DFT results

Formula & Space group & Functional & Result & observed \\
\hline
ordered Ga$_{0.5}$Al$_{0.5}$N & P3m1, no. 156 & PBE & stiffness matrix element C33 367.4 GPa; stiffness matrix element C44 96.92 GPa; ν (Hill average) 0.246; empirically predicted hardness H$_V$ 16.91 GPa; longitudinal sound speed in the polycrystalline material 8.483 km/s; polycrystalline shear wave velocity 4.923 km/s & - \\
NbTiS4 & P-6m2 & PBE+D3(BJ) & stiffness matrix element C33 60.01 GPa; stiffness matrix element C44 3.71 GPa; ν (Hill average) 0.327 & - \\
InB$_3$N$_4$ & P3m1, no. 156 & PBE & stiffness matrix element C33 574.2 GPa; stiffness matrix element C44 126.4 GPa & - \\
Ga3PAs2 & P3m1 & PBE+D3(BJ) & stiffness matrix element C33 150.9 GPa; stiffness matrix element C44 39.06 GPa; ν (Hill average) 0.253; empirically predicted hardness H$_V$ 6.677 GPa; longitudinal sound speed in the polycrystalline material 5.253 km/s; polycrystalline shear wave velocity 3.023 km/s & - \\
WSSe & P-6m2, no. 187 & r²SCAN+D3(BJ)-ATM & stiffness matrix element C33 44.41 GPa; stiffness matrix element C44 14.53 GPa; ν (Hill average) 0.208 & - \\
ordered MgS$_{0.4}$Se$_{0.6}$ & I-4m2, no. 119 & PBE & stiffness matrix element C33 61.46 GPa; stiffness matrix element C44 25.53 GPa; ν (Hill average) 0.341; longitudinal sound speed in the polycrystalline material 5.118 km/s; polycrystalline shear wave velocity 2.516 km/s; Debye temperature from elastic wave velocities 286.5 K & - \\
PtK$_2$C$_2$ & P-3m1, no. 164 & r2SCAN & stiffness matrix element C33 343.2 GPa; stiffness matrix element C44 6.34 GPa; ν (Hill average) 0.305 & - \\
hexagonal lanthanum oxide & P-3m1, no. 164 & PBE & stiffness matrix element C33 129.5 GPa; stiffness matrix element C44 56.31 GPa; ν (Hill average) 0.355; longitudinal sound speed in the polycrystalline material 5.006 km/s; polycrystalline shear wave velocity 2.376 km/s; Debye temperature from elastic wave velocities 311.9 K & Debye temperature = 433 K \\
anti-La2O3-type Mg$_3$Sb$_2$ & - & r²SCAN+D3(BJ) & stiffness matrix element C33 90.95 GPa; stiffness matrix element C44 18.14 GPa; ν (Hill average) 0.308; longitudinal sound speed in the polycrystalline material 4.332 km/s; polycrystalline shear wave velocity 2.280 km/s; Debye temperature from elastic wave velocities 257.6 K & longitudinal speed of sound = 3.79 km/s, transverse speed of sound = 1.98 km/s, Debye temperature = 241 K (single crystal, calorimetric, T^3 term of low-temperature heat capacity) \\
GeC$_3$ & P-4m2, no. 115 & PBE & stiffness matrix element C33 599.2 GPa; stiffness matrix element C44 252.7 GPa; ν (Hill average) 0.153; empirically predicted hardness H$_V$ 34.11 GPa; longitudinal sound speed in the polycrystalline material 10.32 km/s; polycrystalline shear wave velocity 6.604 km/s & - \\
1T-platinum diselenide & P-3m1, no. 164 & PBE+D3(BJ) & stiffness matrix element C33 64.63 GPa; stiffness matrix element C44 46.31 GPa; ν (Hill average) 0.244; longitudinal sound speed in the polycrystalline material 3.639 km/s; polycrystalline shear wave velocity 2.117 km/s; Debye temperature from elastic wave velocities 258.8 K & PtSe2 (layered, P-3m1): C33 = 31.8 GPa (film, low-frequency Raman and coherent phonon spectroscopy) \\
InAu$_2$ & I4/mmm, no. 139 & PBEsol & stiffness matrix element C33 236.9 GPa; stiffness matrix element C44 22.23 GPa; ν (Hill average) 0.422; longitudinal sound speed in the polycrystalline material 3.049 km/s; polycrystalline shear wave velocity 1.123 km/s; Debye temperature from elastic wave velocities 142.9 K & - \\
HfTaSe$_4$ & P-6m2, no. 187 & rev-vdW-DF2 & stiffness matrix element C33 42.75 GPa; stiffness matrix element C44 13.88 GPa; ν (Hill average) 0.260 & - \\
CuLi$_2$Br$_3$ & P-3m1, no. 164 & PBE+D3(BJ) & stiffness matrix element C33 62.58 GPa; stiffness matrix element C44 18.57 GPa; ν (Hill average) 0.289; longitudinal sound speed in the polycrystalline material 3.761 km/s; polycrystalline shear wave velocity 2.049 km/s; Debye temperature from elastic wave velocities 252.9 K & - \\
Zn$_2$Mg$_6$PN & P4/mmm, no. 123 & PBE & stiffness matrix element C33 109.2 GPa; stiffness matrix element C44 20.47 GPa & - \\
ReTaS$_4$ & P-6m2, no. 187 & optB88-vdW & stiffness matrix element C33 73.06 GPa; stiffness matrix element C44 12.90 GPa; ν (Hill average) 0.310 & - \\